W4S3Se5 (P3m1), -2.4% biaxial strain in the (0001) plane; r2SCAN+D3(BJ); strain perpendicular to the (0001) plane 0.960 %
HgB₂Si₈N₈ (P3̄m1, No. 164); rVV10; mean density of states in a window of roughly ±0.4 eV centred on E_F 0.462 states/eV per atom; maximum phonon frequency at Γ (simulation cell) 1147 1/cm
LaFClI (R3m, No. 160), +1.5% (0001) biaxial strain; HSE06+D3; volume 28.9 A^3/atom
Sn₂Bi₂STe₄ (P3̄m1, No. 164); rVV10 (remark: doubtful: the gap is so narrow that the bands may be inverted); CBM effective mass 0.10 m0
Ti₂Pt₂TlSb (I4̄2d, No. 122); DD-RSH-CAM; calculated lowest direct band-gap energy E_dir 0.919 eV
Pd₃MgO₆ (Cmmm, No. 65); GGA-PBEsol; incompressibility 192 GPa
HfSeH2 (R-3m); vdW-DF3-opt1 (remark: without LO-TO splitting); highest optical phonon frequency at Γ 1364 1/cm
W₂NiAl₃ (R3̄m, No. 166), -1.5% strain applied along the [0001] axis; CHGNet 0.3.0 (machine-learned potential); volume 14.1 A^3/atom
KBaAs (F4̄3m, No. 216), at the lattice parameters of KBaP; DD-r2SCANH; calculated band gap E_g 2.08 eV
Hf6N2O (P-31m); MACE-MPA-0 (machine-learned potential); ΔH_f -1.47 eV atom⁻¹
Mg3Sn3S4Se2 (P3m1); PET-OMat-S (machine-learned potential) (remark: without LO-TO splitting); highest optical phonon frequency at Γ 321 1/cm
YTlSe2 (P63/mmc), +1% biaxial strain in the (0001) plane; GGA-PBEsol; lowest zone-center optical phonon frequency (negative if imaginary) 35.49 1/cm; orientationally averaged electronic relative permittivity ε_r,∞ 8.486; direction-averaged n(0) 2.913; Δn (n_e − n_o) 0.139
Al₂Pt (I4/mcm, No. 140); GGA-PBEsol; mean density of states in a window of roughly ±0.4 eV centred on E_F 0.390 states/eV per atom; directionally averaged bare plasma frequency 7.192 eV; basal-plane Drude plasma energy ħω_p 7.754 eV; c-axis Drude plasma frequency 5.909 eV; directionally averaged resistivity–mean free path product 9.060 10⁻¹⁶ Ω m²; product of resistivity and electron mean free path in the ab plane 8.008 10⁻¹⁶ Ω m²
GaAl₃PAs₃ (R3m, No. 160); HSE06 hybrid DFT; calculated band gap E_g 2.11 eV
Hf₃VN₄ (Pmm2, No. 25); r2SCAN+rVV10; volume 10.8 A^3/atom
Ta₂Li (P2₁/m, No. 11); HSE06 hybrid DFT; volume 18.0 A^3/atom
Hf₃GeSn₂ (P3m1, No. 156); optB88-vdW; volume 25.6 A^3/atom
SrLiBi (P-6m2); r2SCAN meta-GGA; lowest zone-center optical phonon frequency (negative if imaginary) 76.51 1/cm
SrCd₃Ga (I4mm, No. 107); DFT-LDA (remark: doubtful: it includes the strain energy of another functional's geometry); ΔH_f -0.31 eV atom⁻¹
LuAl3O6 (R3); GGA-PBEsol; CBM effective mass 0.39 m0
Zr₃In₂Ga (P4/mmm, No. 123); GGA-PBEsol; mean density of states in a window of roughly ±0.2 eV centred on E_F 0.723 states/eV per atom; Hill shear modulus 52.85 GPa; E_Hill 136.3 GPa; elastic constant C11 168.2 GPa; elastic constant C12 72.63 GPa; elastic constant C13 82.58 GPa
CrB₄ (Immm, No. 71), -0.8% (001) biaxial strain; PET-OMAD-S (machine-learned potential); volume 7.2 A^3/atom [observed: unstrained CrB4 (Immm): volume = 7.48 Å³/atom (293 K, diffraction)]
TaSn₃S₅Se₃ (Pm, No. 6); HSE06 hybrid DFT; mean density of states in a window of roughly ±0.4 eV centred on E_F 0.134 states/eV per atom
ordered Hg₀.₁₂₅Zn₀.₈₇₅Te (P3m1, No. 156); Stillinger-Weber (force field); lowest zone-center optical phonon frequency (negative if imaginary) 18.86 1/cm